DFT results

r2SCAN+SOC run on K2PtS2 (Cmc2_1) finished: volume per atom = 24.9 A^3/atom; vs expt.: K2PtS2 (Immm): volume 23.82 Å³/atom (diffraction)
r2SCAN run on Al3BN2As2 (Cm) finished: mean first-shell distance ⟨R⟩ for the Al site = 1.971 Å
HISS run on LuTiSbO6 (P312), on the lattice of LuHfSbO6 finished: computed band gap = 4.97 eV
r2SCAN run on In4GaPAs4 (R3m), +3% biaxial strain in the (0001) plane finished: computed band gap = 0.15 eV
PBEsol run on TiMoCN (R-3m) finished: electronic density of states near the Fermi level (within about 0.2 eV) = 0.476 states/eV per atom, GH = 155.9 GPa, isotropic Young's modulus in the Voigt–Reuss–Hill (VRH) scheme = 402.4 GPa, C11 = 520.3 GPa, C12 = 172.4 GPa, C13 = 261.8 GPa
PBEsol run on TiCuAl2 (Imm2), same cell size and shape as CoCuAl2 finished: average nearest-neighbour interatomic distance = 2.482 Å, mean bond length between the Ti site and its 12 nearest neighbours = 2.591 Å
PBEsol run on BaLaZn2Si2 (P-3m1), ε_biax = +1% in the (0001) plane finished: frequency of the lowest Γ-point optical mode (negative values denote imaginary frequencies) = 71.94 cm^-1
EAM (force field) run on TiAg3 (P6_3/mmc), ε_biax = +1% in the (0001) plane finished: strain-induced change in total energy = 1.992 meV atom⁻¹, half-trace of the in-plane stress tensor (compression negative) = 1.774 GPa